PBE+D3(BJ) predicts that a sheet of PbHgSeTe (P63mc) (2 layers) has a cleavage energy of 0.3 J/m2.

SevenNet-0 (machine-learned potential) predicts that the (001) surface of monoclinic ordered Hf0.5Zr0.5O2 (P21/c) (8.0 Å thick) has a surface energy of 1.3 J/m2.

Experimentally, MnPt3 (Pm-3m) has an ordered moment of 3.6 μB (for Mn, 77 K, neutron diffraction with magnetization). PBEsol gives L12 MnPt3 a density of states within about 0.2 eV of the Fermi level of 0.825 states/eV per atom, a mean Fermi velocity of 4.048 10⁵ m/s, a spin polarisation near the Fermi level of 23.71 % and a largest spin moment on one atom of 3.752 μB.

PBE gives the (0001) surface of hexagonal Nb3Te4 (P63/m) (7.3 Å thick) a mean distance to the nearest neighbour of 2.713 Å, a distance between the film's outermost nuclei of 6.070 Å and a shortest distance between two atoms of 2.631 Å.

r2SCAN gives tetragonal BaPd2BiAs (P4mm) a density of 8.391 g/cm³, a mean distance to the nearest neighbour of 2.784 Å, a mean distance from As to its 6 nearest neighbours of 2.742 Å and a mean distance from Bi to its 6 nearest neighbours of 2.919 Å.

In experiments on TiO2 (rutile, P42/mnm), the mean surface energy is 2.2 J/m² (anhydrous surface). PBE predicts that the (100) surface of TiO2(B) (17.6 Å thick) has a surface energy of 0.7 J/m2.

PBEsol predicts that a neutral Al interstitial (Al_i) in trigonal Al3As2Sb (P3m1) (supercell of 48 atoms) has a calculated gap between filled and empty levels of 0.000 eV.

PBEsol predicts that a Cl-for-C substitution (ClC) (next to 1 Nb, 4 Ta and 1 Ti) in monoclinic Ta2Nb3TiC6 (Pm) (8.33% Cl-doped) has a density of states within about 0.4 eV of the Fermi level of 0.325 states/eV per atom.

PBE gives the neutral Li vacancy (VLi) in tetragonal LiBeAs (P4/nmm) (supercell of 48 atoms) a mean outward shift of the defect site's first shell of neighbours of -0.014 Å and a largest shift of a host atom of 0.080 Å.

HSEsol predicts that a (11-20)-cut slab of TaN (approximately 7 Å thick, with W on the outermost Ta sites) has a calculated band gap of 0.0 eV.

r2SCAN+D3(BJ) gives a sheet of WSSe (P3m1) (2 layers) (remark: doubtful) a mean electron mass of 0.33 m_e.

r2SCAN gives trigonal Cs3P2Br9 (P-3m1) a volume of 34 Å³/atom.

LDA (VWN) gives Pb substituting for Cu in Cu (Fm-3m) (1 in 27) a density of states within about 0.4 eV of the Fermi level of 0.307 states/eV per atom.

r2SCAN gives tetragonal Ti2Nb2C3N (I4/mmm) (remark: doubtful: it includes the strain energy of another functional's geometry) an energy of mixing from TiNbN2 and TiNbC2 in the P4/mmm structure of -7.706 meV/atom.

PBE gives the (100) surface of WMoSi4 (C2/m) (7.8 Å film) a density of states within about 0.2 eV of the Fermi level of 0.563 states/eV per atom.

PBE predicts that orthorhombic Al3PN2 (Cmc21) has a shear modulus (Hill average) of 79.59 GPa and a Young's modulus (Hill average) of 201.8 GPa.

In the lab, bulk ScCuS2 (P3m1) shows a band gap of 1.8 eV (optical absorption). PBEsol predicts that the (11-20) surface of trigonal ScCuS2 (P3m1) (3.7 Å thick) has a calculated band gap of 1.6 eV.

PBE gives the (001) surface of NaCl-type YAs (14.6 Å thick) a mean distance to the nearest neighbour of 2.873 Å, a distance between the film's outermost nuclei of 11.79 Å and a shortest distance between two atoms of 2.817 Å.

In experiments on NiFe (P4/mmm), the volume is 11.49 Å³/atom (diffraction). EAM (force field) gives tetragonal NiFe (P4/nmm) (remark: doubtful: it relaxed to a cell whose proportions differ from the given one's by over 8%) a volume of 11 Å³/atom.

PBE predicts that the (11-20) surface of TaNbC2 (P-6m2) (5.6 Å film) (remark: doubtful) has a density of states within about 0.2 eV of the Fermi level of 0.267 states/eV per atom.

MS2 gives tetragonal ordered Zr0.5Ti0.5O2 (I41/a) (remark: doubtful: it includes the strain energy of another functional's geometry) an energy of mixing from ZrO2 and TiO2 in the P42/nmc structure of -45.40 meV/atom.

LDA predicts that the neutral C vacancy (VC) (site 7 of 8) in rhombohedral SiC4 (R3m) (supercell of 40 atoms) has a calculated widest gap near the Fermi level of 0.348 eV and a calculated gap between filled and empty levels of 0.000 eV.

PBE predicts that orthorhombic TiRuO4 (Cmmm) has a density of states within about 0.2 eV of the Fermi level of 0.548 states/eV per atom, a spin polarisation near the Fermi level of -39.83 % and a largest spin moment on one atom of 0.798 μB.

r2SCAN gives the (11-20) surface of trigonal ordered Cd0.5Hg0.5Te (P3m1) (9.2 Å thick) a mean distance to the nearest neighbour of 2.787 Å, a distance between the film's outermost nuclei of 7.384 Å and a shortest distance between two atoms of 2.763 Å.

r2SCAN gives a nanosheet of rhombohedral TaAsBr (R3m) (number of layers: 1) (remark: doubtful) a work function of 4.0 eV.

LDA gives monoclinic ordered Sb2S1.5Te1.5 (C2/m) a shortest distance between two atoms of 2.640 Å.

r2SCAN gives the (001) surface of rutile HfO2 (P42/mnm) (9.7 Å film) a surface energy of 1.9 J/m2.

PBE predicts that monoclinic BaNCSCl (P21/m) has a calculated band gap of 4.1 eV.

r2SCAN+D4 predicts that the neutral Cd vacancy (VCd) in trigonal MgCdZnO3 (P3m1) (relative to the pure elements, supercell of 24 atoms) has a defect formation energy of 4.3 eV.

PBE+D3(BJ) gives a Bi-for-Se substitution (BiSe) in hexagonal ordered InSe0.5S0.5 (P-6m2) (1 out of 8) a substitution energy of 2.0 eV.

PBE gives the (111) surface of antifluorite K2S (12.7 Å thick) an electron affinity of 1.1 eV.

LDA gives the neutral Ti vacancy (VTi) in tetragonal TiN (I4/mmm) (biaxially strained by -4.5% in the (001) plane, cell of 32 atoms) a density of states within about 0.4 eV of the Fermi level of 0.362 states/eV per atom.